| Compound | Symmetry | Case | Functional | Remark | Volume [Å³/atom] | experiment |
|---|---|---|---|---|---|---|
| BaGeO3 | P212121 | - | PBEsol | - | 17 | - |
| Nb2GaC MAX phase | P63/mmc | +2.4% biaxial strain in the (11-20) plane | WC | - | 15 | - |
| monoclinic ZrTiTe4 | C2/m | pressurized to 2 GPa | r²SCAN+D3(BJ) | - | 27 | - |
| tetragonal ZrWMo | I4mm | - | r²SCAN+rVV10 | - | 18 | - |
| rhombohedral In4Al3As2Sb5 | R3m | - | PBEsol | - | 30 | - |
| monoclinic Sr2TaNbO7 | Cm | - | MACE-MPA-0 (machine-learned potential) | - | 18 | - |
| tetragonal Pb2TiNbO6 | P4/mmm | - | HSE06 | - | 13 | - |
| trigonal V2C | P-31m | - | rSCAN | - | 11 | V2C (Pbcn): volume 10.99 Å³/atom (diffraction) |
| cubic OsPdAs | F-43m | - | PBEsol | - | 16 | - |
| orthorhombic CsPbBr3 | Cmcm | biaxially strained by +2.4% in the (010) plane | PET-MAD-S 1.6 (machine-learned potential) | - | 39 | unstrained CsPbBr3 (Pnma): volume 39.83 Å³/atom (diffraction) |
| Ti3TaIn2 | P4/mmm | at 2.5 GPa | SCAN+rVV10 | - | 18 | - |
| monoclinic Cr2GaC | C2/m | - | PET-OMat-S (machine-learned potential) | - | 11 | - |
| monoclinic Rb2KTlCl4 | P2/m | - | LDA | - | 31 | - |
| tetragonal LuAg2GaS4 | I-4 | - | PET-OMat-S (machine-learned potential) | - | 24 | - |
| tetragonal Rh2NiCu4 | I4/mmm | - | r²SCAN+rVV10 | - | 13 | - |
| tetragonal Hf2VPd2 | I4/mmm | - | HSE06 | - | 18 | - |
| cubic Cs2ZnGeCl6 | Fm-3m | - | r²SCAN+SOC | doubtful: the cell's symmetry or starting geometry may have kept it from a lower structure | 27 | - |
| tetragonal MgZr | P4/nmm | - | r2SCAN | - | 23 | - |
| 1T-PdSe2 | - | -1% uniaxial deformation along [0001] | MACE-MPA-0 (machine-learned potential) | - | 20 | unstrained PdSe2 (Pbca): volume 21.20 Å³/atom (diffraction) |
| orthorhombic Mg2ZnCd2O5 | Imm2 | - | r²SCAN+rVV10 | - | 13 | - |
| KIn4 | I4/mmm | - | PBEsol | - | 29 | - |
| SnSiGe2 | P3m1 | at 1.5 GPa | PET-OMat-S (machine-learned potential) | - | 25 | - |
| hexagonal Pb2SeTe | P-6m2 | - | r2SCAN | - | 40 | - |
| tetragonal IrPt3 | I4/mmm | - | SOGGA | - | 15 | - |
| orthorhombic PtSbSe | Pmn2_1 | - | BEEF-vdW | - | 24 | - |
| monoclinic La2YFe3Si6 | C2/m | - | r²SCAN+SOC | - | 17 | - |
| orthorhombic TaNb2HfN4 | Pmm2 | - | HSE06 | - | 11 | - |
| Hg3ZnSe2Te2 | Amm2 | - | PET-MAD-S 1.6+D3(BJ) (machine-learned potential) | - | 30 | - |
| rhombohedral Pb4SSeTe2 | R3m | - | PBEsol | - | 33 | - |
| orthorhombic La2Ag3AuSi4 | C222 | pressurized to 4.5 GPa | HSE06 | - | 19 | - |
| cubic Sr2LaFeO6 | Fm-3m | - | LAK | not the ground state | 15 | - |
| tetragonal GeMg4SeTe4 | I4/mmm | pressurized to 4 GPa | PET-OMAD-S (machine-learned potential) | - | 23 | - |